AlB₄N₅ (R3m), biaxial ε∥ = +1%, (0001) plane / PBEsol / theoretical band gap 2.8 eV
Mg₄SnGeO₈ (F-43m) / PBEsol+D3(BJ) / volume 11 Å³ per atom
Ba₂CoIr₃Cu₂ (Pm) / HSE06 / formation energy -0.2 eV per atom
MgCr₂O₅ (Cmcm), constrained to the MgV₂O₅ lattice / HISS / magnetic moment 0.5 μB per atom
MgHfZnGa (Pmmm), +2.25% biaxial strain in the (010) plane, other dimensions held / r2SCAN / density of states within about 0.2 eV of the Fermi level 0.322 states/eV per atom / mean Fermi velocity 6.523 10⁵ m/s / energy relative to the unstrained cell 11.70 meV/atom / mean in-plane stress, positive in tension 4.544 GPa
MnCo₂Pd (P4mm), pressurized to 6 GPa / AM05 / volume 12 Å³ per atom
B1 InN, [110], [001] shear strain component = +6.75% / HSE06 / lowest optical phonon at the zone centre (negative if imaginary) 275.9 cm⁻¹
WSe2 (P63mc) / r2SCAN+D3(BJ) (remark: doubtful: the k-mesh, or the interpolation on it, may be too coarse) / lattice thermal conductivity along the c axis at 300 K 1.359 W/(m K); vs experiment: WSe2 (P63/mmc): thermal conductivity 2.45 W/(m K) (along c, 295 K, time-domain thermoreflectance)
ScVO4 (P2/c), -1.6% uniaxial strain along [010] / r2SCAN (remark: without LO-TO splitting) / highest zone-center phonon 867 cm⁻¹; vs experiment: unstrained ScVO4 (I41/a): highest zone-centre phonon 826.1 cm⁻¹ (powder, Raman)
Cr₂Mn₃Al (P4/mmm), biaxial ε∥ = -1.5%, (001) plane / HSEsol (remark: without LO-TO splitting) / highest zone-center phonon 444 cm⁻¹
LiO (P4₂/mnm), pressurized to 5 GPa / HSE06 / volume 9 Å³ per atom; vs experiment: LiO (P63/mmc) at ambient pressure: volume 8.47 Å³/atom (diffraction)
K₂Li₃I₅ (C2/m) / PBEsol / volume 33 Å³ per atom